Simulation summary

Within HSE06 hybrid DFT, a neutral H interstitial defect in IrLa$_6$P$_2$Se$_3$ (#2) (pure-element reservoirs, 36-atom supercell) (remark: doubtful: it includes the strain energy of another functional's geometry) is found to have a formation enthalpy of -0.59 eV.
Within DFT-LDA, Pt$_2$Rh(001) surface (#141) (d$_{slab}$ = 5.8 Å) is found to have a density of states within about 0.2 eV of the Fermi energy of 1.991 states/eV per atom.
Within r2SCANh, Fe$_2$MgP$_2$O$_8$ (#1) (remark: doubtful) is found to have a calculated largest eigenvalue gap in the neighborhood of the Fermi level of 2.242 eV and a calculated E$_{gap}$ (HOMO-LUMO) of 2.242 eV.
AgNa$_2$AsS$_4$ (#82) was studied in r2SCAN meta-GGA, where its formation energy per atom equals -0.66 eV atom⁻¹.
Within DFT (PBEsol), PtMo(101) surface (#123) (d$_{slab}$ = 9.0 Å) is found to have an electron work function of 5.12 eV.
A Zn-for-In substitution in Ga$_4$InAu$_3$Ca$_2$ (#115) (on 1 of 4 sublattice sites) was studied in MACE-MPA-0 (machine-learned potential), where its substitution energy E$_{sub}$ equals -0.14 eV.
Within r2SCAN+D3(BJ), CrSiTe$_3$ (#148) is found to have a calculated energy band gap of 0.60 eV. Measurements on it find a band gap of 0.4 eV (layered rhombohedral R-3, single crystal, 300 K, UV-visible absorption).
A neutral H interstitial in Cs2Hg3Ge2S8 (P-1) (30-atom cell, from the pure elements) was studied in AM05 (remark: doubtful: it includes the strain energy of another functional's geometry), where its formation enthalpy equals 1.25 eV.
InAg$_2$BS$_4$(100) surface (#82) (d$_{slab}$ = 11.1 Å) was studied in r2SCAN meta-GGA, where its IP equals 5.15 eV.
MoV$_2$Nb$_8$(110) surface (#12) (d$_{slab}$ = 8.7 Å) was studied in r2SCAN meta-GGA, where its mean nearest-neighbor separation equals 2.641 Å, its z$_{max}$ − z$_{min}$ of the slab's atomic positions equals 7.790 Å and its smallest interatomic separation equals 2.540 Å.
Within r2SCAN meta-GGA, a neutral vacant Pt site (site 4 of 5) in Pt$_{14}$HfMg (#123) (simulation box of 32 atoms) is found to have an average outward displacement of the defect's nearest neighbors of -0.051 Å and a maximum change in position of a host atom of 0.111 Å.
Within HSE06+D3, a sheet of Hf3TiS2Se6 (C2) (2 layers) is found to have a cleavage energy E$_{cl}$ of 0.27 J/m2.